DFT results

cubic Pt [Fm-3m] / GFN1-xTB (tight binding) / elastic constant C11: 198.3 GPa / elastic constant C12: 187.3 GPa / elastic constant C44: -15.27 GPa [experimental value: C11 = 358 GPa (extrapolated to 0 K), C12 = 251 GPa (fcc), C44 = 76.5 GPa (fcc)]
rhombohedral Cs2LiGaCl6 [R-3m] / MACE-MPA-0 (machine-learned potential) / elastic constant C11: 16.03 GPa / elastic constant C12: 22.27 GPa / elastic constant C13: 8.03 GPa / elastic constant C33: 34.67 GPa / elastic constant C44: -2.07 GPa
rhombohedral Ag2BiSbO6 [R3] / MACE-MPA-0 (machine-learned potential) (remark: doubtful: it relaxed to a cell whose proportions differ from the given one's by over 8%) / elastic constant C11: 142.7 GPa / elastic constant C12: 77.61 GPa / elastic constant C13: 46.82 GPa / elastic constant C33: 66.13 GPa / elastic constant C44: -8.93 GPa
tetragonal PbGeP2 [I-42d] / PET-OMAD-S (machine-learned potential) / elastic constant C11: 104.3 GPa / elastic constant C12: 63.17 GPa / elastic constant C13: 37.68 GPa / elastic constant C33: 31.47 GPa / elastic constant C44: 12.05 GPa
InBNP [P3m1], on the lattice of GaBNP / PET-MAD-S 1.6+D3(BJ) (machine-learned potential) / elastic constant C11: 383.0 GPa / elastic constant C12: 179.8 GPa / elastic constant C13: 187.5 GPa / elastic constant C33: 655.5 GPa / elastic constant C44: -78.85 GPa
B2 NbRu / DFT-PBE (remark: doubtful: the cell is unstable against strain in DFT) / elastic constant C11: 135.7 GPa / elastic constant C12: 286.7 GPa / elastic constant C44: 69.15 GPa
GdLuO3 [P3m1], on the lattice of LaLuO3 / MACE-MPA-0 (machine-learned potential) / elastic constant C11: 155.7 GPa / elastic constant C12: 100.8 GPa / elastic constant C13: 50.64 GPa / elastic constant C33: 117.8 GPa / elastic constant C44: 31.80 GPa
trigonal PbMgSSe [P3m1] / PET-MAD-S 1.6 (machine-learned potential) / elastic constant C11: 45.22 GPa / elastic constant C12: 29.92 GPa / elastic constant C13: 30.55 GPa / elastic constant C33: 61.00 GPa / elastic constant C44: -118.8 GPa
rhombohedral NiO2 [R-3m] / PET-OMat-S+D3(BJ) (machine-learned potential) / elastic constant C11: 297.5 GPa / elastic constant C12: 42.12 GPa / elastic constant C13: 14.09 GPa / elastic constant C33: 24.32 GPa / elastic constant C44: -2.98 GPa
VFe2 [P-3m1] / PET-OMat-S (machine-learned potential) / elastic constant C11: 246.4 GPa / elastic constant C12: 143.1 GPa / elastic constant C13: 85.16 GPa / elastic constant C33: 359.1 GPa / elastic constant C44: 27.81 GPa
Li3SbTe4 [Pm-3m] / PET-OMat-S (machine-learned potential) / elastic constant C11: 100.0 GPa / elastic constant C12: -0.99 GPa / elastic constant C44: -5.28 GPa
bcc Ni / SevenNet-0 (machine-learned potential) (remark: doubtful: the cell is unstable against strain in DFT) / elastic constant C11: 143.2 GPa / elastic constant C12: 200.2 GPa / elastic constant C44: 143.5 GPa
tetragonal CaMnB4C4 [P4/m] / MACE-MPA-0 (machine-learned potential) / elastic constant C11: 371.6 GPa / elastic constant C12: 281.7 GPa / elastic constant C13: 33.76 GPa / elastic constant C33: 155.6 GPa / elastic constant C44: -12.78 GPa
Au3Ag2Cu2Al2 [P3m1] / MACE-MPA-0 (machine-learned potential) / elastic constant C11: 170.9 GPa / elastic constant C12: 103.6 GPa / elastic constant C13: 88.39 GPa / elastic constant C33: 164.7 GPa / elastic constant C44: 7.39 GPa
hexagonal Sn2N2S [P63/mmc] / PET-MAD-S 1.6 (machine-learned potential) (remark: doubtful: the cell is unstable against strain in DFT) / elastic constant C11: 135.8 GPa / elastic constant C12: 228.1 GPa / elastic constant C13: 101.8 GPa / elastic constant C33: 200.9 GPa / elastic constant C44: -38.87 GPa
tetragonal LaZnNO [P4/nmm] / DFT-PBE (remark: doubtful: the cell is unstable against strain in DFT) / elastic constant C11: 152.7 GPa / elastic constant C12: 59.36 GPa / elastic constant C13: 58.82 GPa / elastic constant C33: 145.0 GPa / elastic constant C44: -16.59 GPa
Ti [Im-3m] / DFT-PBE (remark: doubtful: the cell is unstable against strain in DFT) / elastic constant C11: 91.81 GPa / elastic constant C12: 114.0 GPa / elastic constant C44: 41.64 GPa
BeSc2P2Te [P-6m2] / PET-OMat-S (machine-learned potential) (remark: doubtful: the cell is unstable against strain in DFT) / elastic constant C11: 81.37 GPa / elastic constant C12: 37.17 GPa / elastic constant C13: 46.70 GPa / elastic constant C33: 123.4 GPa / elastic constant C44: -5.12 GPa
tetragonal ZnSnO2 [P4mm] / rev-vdW-DF2 / elastic constant C11: 92.12 GPa / elastic constant C12: 84.82 GPa / elastic constant C13: 7.86 GPa / elastic constant C33: 17.17 GPa / elastic constant C44: -4.79 GPa
B2 TaRu / PET-OMat-S (machine-learned potential) (remark: doubtful: the cell is unstable against strain in DFT) / elastic constant C11: 215.4 GPa / elastic constant C12: 263.7 GPa / elastic constant C44: 58.75 GPa
rhombohedral KLiTaNbS6 [R3] / SevenNet-0+D3(BJ) (machine-learned potential) / elastic constant C11: 54.70 GPa / elastic constant C12: 52.71 GPa / elastic constant C13: 29.73 GPa / elastic constant C33: 57.51 GPa / elastic constant C44: -18.45 GPa
trigonal Au2CuSn [P3m1] / PET-OMat-S (machine-learned potential) / elastic constant C11: 85.12 GPa / elastic constant C12: 86.10 GPa / elastic constant C13: 87.91 GPa / elastic constant C33: 154.0 GPa / elastic constant C44: 20.71 GPa
ZrHfO4 [P-4m2] / DFT-PBE / elastic constant C11: 350.6 GPa / elastic constant C12: 220.6 GPa / elastic constant C13: 55.07 GPa / elastic constant C33: 264.1 GPa / elastic constant C44: -2.77 GPa
Ag2Se [Pn-3m] / DFT-r2SCAN / elastic constant C11: 41.24 GPa / elastic constant C12: 42.02 GPa / elastic constant C44: -1.57 GPa